Calculated properties

* stannite CZTS: PBEsol volume 19.4 Å³ per atom [experiment: Cu2ZnSnS4 (I-4): volume = 20.02 Å³/atom (293 K, diffraction)]
* GeHgSe2 (space group R3m, #160), cell parameters taken from SnHgSe2: LDA (remark: without LO-TO splitting) top optical phonon 213 cm⁻¹
* In2Sr3O5Se (space group P4/mmm, #123): PBEsol calculated smallest direct gap 0.803 eV
* Sr3PBr3 (space group Pm-3m, #221): LDA volume 31.2 Å³ per atom
* FeNi2Ge (space group Fm-3m): optB88-vdW density of states within about 0.2 eV of the Fermi level 0.772 states/eV per atom, mean Fermi velocity 3.486 10⁵ m/s, spin polarisation near the Fermi level -39.70 %, largest spin moment on one atom 2.805 μB
* GdAsO4 (gadolinium arsenate) (space group I41/amd, #141), +2.25% [110]/[001] shear strain: PBE0 largest spin moment on one atom 6.946 μB, energy relative to the unstrained cell 1.254 meV/atom, shear stress 1.313 GPa
* Sc4OSe3 (space group Cmmm, #65): r²SCAN density 4.966 g/cm³, mean distance to the nearest neighbour 2.460 Å, lattice constant a 7.481 Å, lattice constant b 10.55 Å, lattice constant c 3.666 Å, mean distance from the O site to its 6 nearest neighbours 2.346 Å
* Au2Br3Cl (space group Pm, #6), P = 4 GPa: HISS (remark: doubtful: the run may have ended in a false, metastable or unconverged electronic or spin state) calculated band gap 0.00 eV